Computed values

Formula	Space group	Case	Functional	Remark	Result	experiment
Fe3Co4Pd3	P3m1	-	HSE06	-	magnetic moment 1.82 μB/atom	-
Cd2SSe	R3m, No. 160	-	LDA	-	formation energy -0.43 eV/atom	-
Al6N5As	R3, No. 146	biaxially strained by +0.5% in the (0001) plane	HSE06	-	volume 12.0 Å³/atom	-
Al5Sb3As2	C2, No. 5	-	PBEsol	-	longitudinal speed of sound in a polycrystal 5.045 km/s; transverse speed of sound in a polycrystal 2.822 km/s; elastic Debye temperature 313.3 K	-
Ni8Mg	I4/mmm	-	HSE06	-	density of states within about 0.2 eV of the Fermi level 0.217 states/eV per atom; spin polarisation near the Fermi level -0.92 %; largest spin moment on one atom 0.799 μB	-
CdZn2STe2	C222	-1% biaxial strain in the (001) plane	r²SCAN	-	energy relative to the unstrained cell 1.380 meV/atom; mean in-plane stress, positive in tension -0.906 GPa	-
Pt3Pd2In	Fddd, No. 70	at 5 GPa	PBEsol+DMFT	-	largest lasting moment of a d shell in the paramagnet 0.024 μB; largest instantaneous moment of a d shell 0.706 μB; mass enhancement of the quasiparticles 1.016	-
Hf4TaC5	I4/m, No. 87	-	PET-OMat-S (machine-learned potential)	-	formation energy -0.97 eV/atom	-
Hf2SnS6	P-3m1, No. 164	-	r²SCAN+rVV10	-	volume 22.5 Å³/atom	-
alpha-Y2Si2O7	-	-	r²SCAN	-	lattice constant a 6.608 Å; lattice constant b 6.637 Å; lattice constant c 12.03 Å; density 4.371 g/cm³; mean distance to the nearest neighbour 1.732 Å; shortest distance from Y to its first shell of neighbours 2.188 Å	a = 6.587, b = 6.639, c = 12.032 Å (X-ray powder diffraction, on the paper's own axes), density 4.18 g/cm³ (α, theoretical (X-ray) density)
CS2	P4_2/mnm, No. 136	-	evGW@r²SCAN	-	computed smallest direct gap 6.255 eV	-
C3H12AlN	R3m, No. 160	biaxially strained by +1.2% in the (11-20) plane	v2-sregTM	doubtful	hole mass (harmonic mean over directions) 3.467 m_e	-
Ta2O5	C2/m, No. 12	biaxially strained by -2.25% in the (010) plane	MN15-L	-	computed band gap 3.97 eV	unstrained Ta2O5 (phase not stated): band gap 4.1 eV (approximate value)
Mg2CuAlTe4	I-42m, No. 121	-	PBEsol	-	electron effective mass 0.14 m_e	-
YPd2	Fd-3m, No. 227	-	PET-OMat-S (machine-learned potential)	-	volume 19.0 Å³/atom	-
TaTiMo5Pd	Immm	-	r²SCAN	-	density of states within about 0.2 eV of the Fermi level 0.965 states/eV per atom	-